Computed values

Rb₃K₂LiSb₂ in R3̄m, rhombohedral
functional: DFT (r2SCAN)
CBM effective mass: 0.18 m0

MgRh6Pt in C2/m, at 2.5 GPa
functional: DFT (r2SCAN)
maximum first-shell bond length around rhodium: 2.745 Å
volume change: -1.028 %

YCo₃Si₂ in Imma, orthorhombic
functional: DFT (PBE)
total magnetic moment per atom: 0.00 μB/atom

Sr₂Ag₂PSb in P6̄m2, hexagonal
functional: hybrid DFT (HSE06)
remark: doubtful: it includes the strain energy of another functional's geometry
ΔE_f: -0.81 eV/atom

ordered Ga₀.₅Al₀.₅Te in I4/mcm, tetragonal
functional: DFT (r2SCAN)
density: 5.044 g/cm³
average nearest-neighbor distance: 2.819 Å
unit-cell parameter a: 8.306 Å
lattice constant c: 6.718 Å
average of the 2 shortest interatomic distances from the Te site: 2.639 Å

Zn2HgP6F6 in C2/m
functional: DFT (LDA)
hole effective mass (harmonic mean over directions): 2.229 m0

SbNbO4 in C2/c
functional: hybrid DFT (HSE06)
calculated smallest valence-to-conduction band gap at the same k-point: 3.226 eV
optical transition energy (median): 6.926 eV
measured: SbNbO4 (Pna21): band gap 3.1 eV (powder, diffuse reflectance)

Hf₂TiMoO₈ in C2/m, monoclinic
functional: DFT (r2SCAN)
density: 7.438 g/cm³
average nearest-neighbor distance: 1.999 Å
unit-cell parameter a: 9.447 Å
cell parameter along the b axis: 6.284 Å
lattice constant c: 4.729 Å
β (conventional cell): 90.29 degrees

C₇H₅Br₂NO₂ in P1̄, triclinic, at 3 GPa
functional: HSE06+D3
calculated smallest valence-to-conduction band gap at the same k-point: 3.763 eV

ordered GeS₀.₂₅Se₀.₇₅ in Pm, monoclinic, -1% uniaxial strain along [010]
functional: r2SCAN+rVV10
unit-cell parameter a: 4.562 Å
cell parameter along the b axis: 3.717 Å
lattice constant c: 10.88 Å
density: 5.036 g/cm³
average nearest-neighbor distance: 2.499 Å
d_min(Se–first shell): 2.541 Å

CH4N2Se in P21212, at 1 GPa
functional: PET-OMat-S+D3(BJ) (machine-learned potential)
volume: 10.6 Å³ per atom

MgCd₂Zn₂O₅ in P1, triclinic, P1 order
functional: SevenNet-l3i5+D3(BJ) (machine-learned potential)
volume: 13.7 Å³ per atom

NaZnBiSb in I4/mmm, tetragonal
functional: DFT (PBEsol)
frequency of the lowest Γ-point optical mode (negative values denote imaginary frequencies): -40.71 1/cm

Sc₂Ag₂Cu₂InSn in P4̄m2, tetragonal
functional: hybrid DFT (HSE06)
density of states within about 0.2 eV of the Fermi energy: 0.196 states/eV per atom

Bi2S3 in R-3m
functional: DFT (PBEsol)
calculated bandgap energy: 0.00 eV
measured: Bi2S3 (phase not stated): band gap 1.3 eV (direct, approximate)

GaAl₅P₅As in P3m1, trigonal, -1.2% biaxial strain in the (0001) plane
functional: DFT (PBEsol)
CBM effective mass: 0.32 m0

Pb₂H₄O₂SSe in Pc, monoclinic
functional: rVV10
ΔE_f: -0.30 eV/atom

Rh₂NiAl₄ in R3̄m, rhombohedral, -1.5% biaxial strain in the (0001) plane
functional: DFT (PBEsol)
density of states within about 0.2 eV of the Fermi energy: 0.271 states/eV per atom
elastic strain energy: 6.098 meV/atom
⟨σ_∥⟩ (tension positive): -4.710 GPa

SmMn₂Sn₂ in I4/mmm, tetragonal, on the lattice of SmMn2Ge2
functional: HISS
total magnetic moment per atom: 2.55 μB/atom

CuCr₅Se₈ in F4̄3m, cubic, -2.4% biaxial strain in the (001) plane
functional: r2SCAN-L
density of states within about 0.4 eV of the Fermi energy: 0.274 states/eV per atom
spin polarization P close to the Fermi level: 92.64 %
largest atomic spin magnetic moment: 3.416 μB

LuHBrI in P3m1
functional: HSE06+D3
calculated bandgap energy: 4.10 eV

Sb2S2Se in R3m
functional: PET-OMAD-S+D3(BJ) (machine-learned potential)
frequency of the lowest Γ-point optical mode (negative values denote imaginary frequencies): 52.99 1/cm

ordered Hf₀.₂₅Zr₀.₇₅O₂ in I4̄2m, tetragonal, +0.75% biaxial strain in the (100) plane
functional: DFT (r2SCAN)
optical transition energy (median): 8.772 eV
elastic strain energy: 1.412 meV/atom
⟨σ_∥⟩ (tension positive): 3.045 GPa

InAt in Fm-3m
functional: DFT (r2SCAN)
CBM effective mass: 0.22 m0

PtAg₃ in P6₃/mmc, hexagonal, started as Cmcm
functional: hybrid DFT (HSE06)
calculated bandgap energy: 0.00 eV

TaPtSe4 in P2/m, at 0.5 GPa
functional: rev-vdW-DF2
calculated bandgap energy: 0.00 eV

Y₄CoNi₃Sn₂ in Cm, monoclinic, -1% biaxial strain in the (010) plane
functional: DFT (r2SCAN)
volume: 20.0 Å³ per atom

C10H10Cl2CdN6O2 in P-1
functional: HSE06+D3(BJ)
calculated smallest valence-to-conduction band gap at the same k-point: 3.847 eV

Pu₃Sn in P4mm, tetragonal
functional: DFT (PBEsol)
volume: 23.5 Å³ per atom

Ga₂In₂As₃Sb in P3m1, trigonal
functional: rSCAN
density of states within about 0.2 eV of the Fermi energy: 0.022 states/eV per atom

CeCuHf₂N₄ in Cmcm, orthorhombic, +1.6% biaxial strain in the (001) plane
functional: DFT (r2SCAN)
calculated bandgap energy: 0.00 eV

Al₃B₂Sb₅ in I4̄m2, tetragonal
functional: TASK
calculated bandgap energy: 0.67 eV